{"formula": "RbCd₄As₃", "sg": "No. 166", "xc": "GGA-PBE", "lattice parameter a [Å]": 4.561, "cell length c [Å]": 37.62, "D_calc [g/cc]": 5.585, "mean distance to the closest neighbouring atom [Å]": 2.826, "shortest As nearest-neighbour distance [Å]": 2.688, "maximum first-shell As–neighbour separation r_max [Å]": 3.242, "experimental value": "a = 4.475, c = 36.946 Å (200 K, diffraction)"}
{"formula": "W₈Cr₂Re₅", "sg": "No. 136", "xc": "GGA-PBE", "V/N [Å³/atom]": 15.6}
{"formula": "MoP", "sg": "P63/mmc", "case": "+3% uniaxial strain along [1-100], other dimensions held", "xc": "GGA-PBEsol", "strain energy per atom [meV atom⁻¹]": 13.17, "σ_uniaxial (tensile > 0) [GPa]": 9.907}
{"formula": "Ca2PtZn", "sg": "Amm2", "case": "-1.6% uniaxial strain along [010]", "xc": "PET-MAD-S 1.6 (machine-learned potential)", "V/N [Å³/atom]": 24.2}
{"formula": "wurtzite aluminum nitride", "sg": "No. 186", "case": "uniaxially strained by +1.6% along [0001], zero transverse strain", "xc": "PET-OMat-S (machine-learned potential)", "strain energy per atom [meV atom⁻¹]": 3.021, "σ_uniaxial (tensile > 0) [GPa]": 5.726}
{"formula": "CoCuAl2", "sg": "P4/mmm", "xc": "GGA-PBE", "Debye temperature from elastic constants [K]": 473.1}
{"formula": "low quartz (silica)", "case": "+2% equibiaxial strain in (0001), other strain components zero", "xc": "GGA-PBEsol", "remark": "without LO-TO splitting", "highest-frequency Γ mode without LO–TO splitting [cm⁻¹]": 1148, "experimental value": "unstrained SiO2 (P3221): highest zone-centre phonon 1157 cm⁻¹ (1.5 K, infrared reflectivity fit)"}
{"formula": "Au", "sg": "Fm-3m", "xc": "GGA-PBE", "bulk modulus [GPa]": 139, "experimental value": "bulk modulus 180 GPa (fcc)"}